When monoclinic C₄H₁₂Al₂B₁₂Cl₁₂ (P2₁/c, no. 14) (under 1 GPa) is calculated with r²SCAN+D4, the volume is 14.2 Å³ per atom. In experiments on C4H12Al2B12Cl12 (P21/c) at ambient pressure, the volume is 15.47 Å³/atom (100 K, diffraction). When Rb2AgCrI6 (P-3m1) (no spin) is calculated with DFT (LDA), the energy relative to the ferromagnetic start is 1526 meV per Cr atom. When monoclinic MgVF₆ (C2/m, no. 12) ((100) plane strained biaxially by -1%) is calculated with DFT-PBEsol, the volume is 13.2 Å³ per atom. When monoclinic Sc₄SnBiTe₂ (P2/m, no. 10) is calculated with DFT (r2SCAN), the volume is 26.1 Å³ per atom. When tetragonal Mn₂Fe₃Ni₅ (P4/mmm, no. 123) is calculated with DFT-PBEsol, the magnetic moment is 1.28 μB per atom. We ran PET-OMat-S (machine-learned potential) on hcp elemental iron (P6₃/mmc, no. 194) (uniaxial [1-100] strain of +3%) and found that its volume is 10.4 Å³ per atom. As measured, unstrained Fe (Im-3m) has a volume of 11.76 Å³/atom (298 K, diffraction). When trigonal Ti₂CoPd₂Si₄ (P-3m1, no. 164) is calculated with r²SCAN+rVV10, the volume is 15.3 Å³ per atom. We ran RPA@PBEsol on CrMn2Pd (Fm-3m) (remark: doubtful: it includes the strain energy of another functional's geometry) and found that its formation energy is -0.07 eV per atom. We ran hybrid DFT (HSE06) on rhombohedral CdZn₆Se₇ (R3m, no. 160) and found that its elastic Debye temperature is 259.7 K. We ran DFT-PBEsol on orthorhombic Tb₃ZrP₄ (Cmmm, no. 65) and found that its magnetic moment is 2.21 μB per atom. When Ba3SrTaNbO9 (P3m1) (+3% biaxial strain in the (0001) plane, other dimensions held) is calculated with DFT (r2SCAN), the energy relative to the unstrained cell is 21.65 meV/atom and the mean in-plane stress, positive in tension is 7.250 GPa. When monoclinic PdAu₂ (C2/m, no. 12) is calculated with DFT (LDA), the density of states within about 0.2 eV of the Fermi level is 0.387 states/eV per atom.